Simulation summary

SnHgAg2Te2S2 (C2) / Meep, on r2SCAN+rVV10 with the gap of HSE06 / wire-grid PER at 365 nm 15.9 dB / WGP transmittance at 365 nm 73 %
FeTi2Si2 (C2/m), wavelength: 633, thickness: 10 / r2SCAN meta-GGA / b* 5 / CIELAB chroma 5 / flat-surface solar absorptance 45 % / visible light transmittance of a film 10 nm thick 24 % / width of the photon-energy range with indefinite permittivity 0.00 eV / ΔR between polarizations at 633 nm 8 points
Zr4Ru (I4/m), (121) surface / r2SCAN meta-GGA / γ_surf 1.67 J/m²
rock-salt TiC (Fm-3m) / GGA-PBEsol / resistivity of a square wire of width 8 nm at 300 K 35.2 μΩ-cm
α-Ta2SrO6 / r2SCANh / theoretical bandgap energy 4.68 eV [expt.: band gap 4.4 eV (powder, diffuse-reflection absorption spectroscopy)]
AgPS (Pnma) / r2SCAN+rVV10 / E_form -0.15 eV atom⁻¹
half-Heusler SnNiTi / r2SCAN meta-GGA / E_form -0.58 eV atom⁻¹
WHg2O4 (C2/c) / r2SCAN with independent particles and HSE06's gap, where absorption reaches 1 per μm (remark: by direct transitions alone, 0.16 eV above the indirect gap) / absorption onset (α = 1 μm⁻¹) 3.14 eV
CoMgF6 (R-3) / HSEsol / theoretical bandgap energy 3.09 eV
eta-carbide-type Cu3Ti3O / r2SCAN meta-GGA / volume per atom 12.4 Å³ per atom [expt.: volume 12.68 Å³/atom (diffraction)]
Zn3SeS2 (Fdd2) / r2SCAN+rVV10 / ρ_calc 4.62 g/cm3 / formation energy ΔEcp relative to the most competing phases 6 meV per atom / cohesive energy per atom 3.24 eV atom⁻¹
LaPS (Pnma) / r2SCAN meta-GGA / theoretical minimum direct energy gap 0.84 eV